Crystal, Space group, Case, expt., Functional, Volume [Å³ per atom]
PtN2, Pa-3, -0.5% biaxial strain in the (111) plane, -, hybrid DFT (HSE06), 9.1
tetragonal manganese nickel silicide MnNiSi4, P4/mmm, -, -, DFT (r2SCAN), 12.8
MoNbCSi, R3m, at 3 GPa, -, DFT (r2SCAN), 13.4
orthorhombic Th4N2Bi2SO, C222, +1% (100) biaxial strain, -, DFT-PBEsol, 23.0
tetragonal calcium lutetium platinum phosphide Ca2LuPt7P3, I-4m2, -, -, SevenNet-l3i5 (machine-learned potential), 17.7
monoclinic Ta-Nb-Mo compound TaNb2Mo8, C2/m, +1% (001) biaxial strain, -, PET-OMat-S (machine-learned potential), 16.6
rhombohedral ordered Sn1.5GeSi0.5N4, R3m, +0.5% strain applied along the [1-100] axis, -, PET-OMat-S (machine-learned potential), 11.6
tetragonal strontium magnesium iridium silicide SrMg2Ir4Si4, I-42m, under an applied pressure of 2.5 GPa, -, MS0, 17.5
tetragonal Ba-Pd-Sn-Bi compound Ba2Pd4Sn3Bi, P-4m2, -, -, DFT (r2SCAN), 25.1
K2NiF4-type Ca2GeO4, I4/mmm, +0.75% biaxial strain in the (100) plane, "unstrained Ca2GeO4 (Pnma): volume 14.46 Å³/atom (295 K, diffraction)", rigid-ion Morse (force field), 11.8
W4Ta3ReSn4, Amm2, -, -, hybrid DFT (HSE06), 19.3
Ti2VPtN, P4/mmm, -1.5% biaxial strain in the (110) plane, -, rVV10, 13.2
Al8C2S7O, Cm, +1.5% biaxial strain in the (010) plane, -, MACE-MPA-0 (machine-learned potential), 19.4
trigonal rubidium rhenium fluoride Rb2ReF6, P-3m1, -, -, SevenNet-0+D3(BJ) (machine-learned potential), 16.9
trigonal titanium cobalt platinum silicide Ti2CoPt2Si4, P-3m1, -, -, DFT (LDA), 15.1
orthorhombic lanthanum manganese germanide LaMnGe, Pmmn, magnetic ordering: 90° spiral, -, DFT-PBEsol, 20.8